Computed values

Te3SeO8 in P-1 by HSE06 → theoretical minimum direct band gap 3.99 eV
NbIrZn intermetallic in P-62m by r2SCAN → elongation of the equilibrium morphology 1, Wulff shape flatness 1.15, area fraction of the dominant facet family in the Wulff shape 54 %, average surface energy of the equilibrium crystal shape 2.134 J m-2, formation energy E_f of 5 nm NPs -0.218 eV per atom, equilibrium morphology sphericity 0.95
barium copper silicide (Ba2CuSi) in R3m by r2SCAN → net magnetization 0.00 μB per atom
hafnium zirconium nitride (Hf2ZrN2) in R-3m by r2SCAN → volume 14.1 Å³ per atom
ZrTc2 intermetallic in P63/mmc by r2SCAN → volume 17.0 Å³ per atom [measured: volume 17.01 Å³/atom (diffraction)]
K2(N3)Br in R-3m, (10-14)-oriented surface by r2SCAN (remark: on (10−14), nearest to N) → r2SCAN activation energy for H2 dissociation from the gas phase 1.617 eV, dissociation barrier of adsorbed H2 (r2SCAN) 1.67 eV, r2SCAN TS energy for H2 dissociation relative to the gas-phase molecule and clean surface 1.62 eV
MgPd3Ga2 intermetallic in P-3m1 by r2SCAN → shear modulus μ 36 GPa, elastic modulus 98 GPa
Nb2W3Mo4 in I4/mmm, (103) surface by r2SCAN → surface energy 3.49 J m-2
alpha-manganese molybdate by r2SCAN+U+rVV10 (remark: or more) → hole effective mass in the heaviest direction 50 m_e
cesium samarium zinc telluride (CsSmZnTe3) in Cmcm, (041)-oriented surface by r2SCAN+rVV10 → surface energy 0.39 J m-2
Hf2NbB6 in P6/mmm by r2SCAN → surface energy of the most stable facet and termination in the B-rich limit 2.55 J m-2, Φ (lowest-energy face, lowest-energy termination, B-rich limit) 4.33 eV
cadmium zinc palladium telluride (Cd12Zn3PdTe16) in Fmm2 by r2SCAN+rVV10 → net magnetization 0.06 μB per atom
ScAsO3 in Pnma by r2SCAN → net magnetization 0.00 μB per atom
W2CuAl5 intermetallic in P-4m2 by r2SCAN, from the Fermi surface → average Drude plasma frequency 1.04 eV
K2GeAs2 in Ibam by HSE06+D3 → theoretical minimum direct band gap 1.70 eV, theoretical fundamental gap including spin–orbit effects 1.60 eV, calculated density 3.47 g/cm3, formation energy with respect to competing phases -18 meV per atom
Ti5N2 in C2/c, dilute Mo solute by r2SCAN → solution enthalpy ΔH_sol of molybdenum 0.66 eV, solution enthalpy ΔH_sol of Mo at the solid solubility limit 0.93 eV, misfit volume of Mo -1.6 Å^3
mercury tin selenide (Hg2SnSe4) in I-4, (101)-oriented surface by r2SCAN+rVV10 (remark: may be polar) → surface energy 0.48 J m-2
hafnium vanadium oxide (HfV2O6) in Pbcn by r2SCANh (remark: the magnetic order is undecided) → net magnetization 0.22 μB per atom
PtZnSn intermetallic in F-43m, (111)-oriented surface by r2SCAN → surface energy 0.87 J m-2
Zn3SeS2 in Cc by DD-r2SCANH with spin-orbit coupling → theoretical electronic band gap 3.49 eV
HfAsSe in Immm by r2SCAN → net magnetization 0.00 μB per atom
magnesium zinc sulfide (MgZn2S3) in Cmc21, (100)-oriented surface by band alignment in G0W0 (on r2SCAN's bands) → IP (G0W0) 7.77 eV
MgSb4O8 in P1 by r2SCAN → ε_∞ (r2SCAN) 4.18
vanadium dioxide(M1) in P21/c by r2SCAN+U → shear modulus μ 100 GPa, elastic modulus 257 GPa
D019 Mn3Ge by r2SCAN → noncollinear (NCL) energy gain ΔE vs. the lowest collinear (CL) state 113.2 meV per magnetic atom, energy gain of noncollinear order at fixed geometry 117.4 meV per magnetic atom, E(lowest coplanar or collinear) − E(noncoplanar) 0.0 meV per magnetic atom, energy lowering from the trial's own spin structure to the most stable one found, whether collinear or non-collinear 113.2 meV per magnetic atom, ∠(S_i, S_j) for the closest spins that are neither parallel nor antiparallel 120 degrees, net magnetization per magnetic atom after relaxation of the spin directions 0.00 μB
zirconium dodecaboride in Fm-3m, (110)-oriented surface by r2SCAN (remark: perhaps lowered by a distortion) → surface energy 2.60 J m-2
MgCl2·2H2O in C2/m by HSE06 → theoretical electronic band gap 6.96 eV
double perovskite Ba2MnMoO6 by r2SCAN+U → elongation of the equilibrium morphology 1, Wulff shape flatness 1, average surface energy of the equilibrium crystal shape 0.96 J m-2, formation energy E_f of 5 nm NPs -2.554 eV per atom
strontium rhodium phosphide (SrRh3P2) in C2/m by PBEsol → shear modulus μ 75 GPa, elastic modulus 194 GPa
TaVGeC in P63mc by r2SCAN → net magnetization 0.00 μB per atom
bismuth mercury cadmium oxide (BiHg8Cd7O16) in C2/m by HSE06 → net magnetization 0.00 μB per atom
CaMg9Au2 intermetallic in I41/amd by r2SCAN → formation enthalpy -0.29 eV per atom